DFT results

## murdochite-type PbCu6O8, temperature: 300, grain: 50
Boltzmann equation in r2SCAN+U results
mean width of the phonons, as a share of their frequency, at 300 K by the Boltzmann equation in r2SCAN+U: 1.08 %
share of the lattice thermal conductivity that is tunnelling between modes at 300 K by the Boltzmann equation in r2SCAN+U: 1.76 %

## PbBrCl (lead bromide chloride) in Pnma
DD-r2SCANH with spin-orbit coupling results
calculated band gap: 4.3 eV

## Cu3Ge in P63/mmc
DFT (r2SCAN) results
spin polarisation of the current, negative for the minority spin: 0.00 %
lowest plasma frequency of any direction: 6.58 eV
highest plasma frequency of any direction: 7.21 eV
resistivity times mean free path: 10.1 10⁻¹⁶ Ω m²
resistivity times mean free path, along the best axis: 9.1 10⁻¹⁶ Ω m²
resistivity times mean free path, along the worst axis: 10.8 10⁻¹⁶ Ω m²

## Fe3Rh3Pt2 in P4/mmm
DFT (r2SCAN) results
energy of formation: -0.2 eV/atom

## YNi4P2 in P42/mnm
DFT (r2SCAN) results
volume: 13 Å³/atom

## MgPdF6 in P-31c
DFT (r2SCAN) results
volume: 12 Å³/atom
experiment: MgPdF6 (R-3): volume = 12.06 Å³/atom (diffraction)

## Ag2InAlTe4 in I-4, temperature: 600, bands: hse06, carriers: holes, doping: 19
strained cells' stresses (r2SCAN) results
longitudinal modulus, as AMSET was given it: 65 GPa

## Tl2CdSiTe4 in I-42m
r2SCAN+rVV10 results
volume: 31 Å³/atom

## Ba6SrCa2Al6O18 in R-3m
DFT (r2SCAN) results
shear modulus: 54 GPa
Young's modulus: 137 GPa

## Mn5Ni2Bi4 in F-43m
DFT (r2SCAN) results
volume: 20 Å³/atom

## Rb3KLi2Y2(O2)F10 in C2/c
r2SCAN+rVV10 results
density: 3.70 g/cm³
energy above competing phases: 60 meV/atom
cohesive energy: 4.81 eV/atom

## ThHfSnO6 in Pna21
DFT (r2SCAN) results
energy of formation: -3.2 eV/atom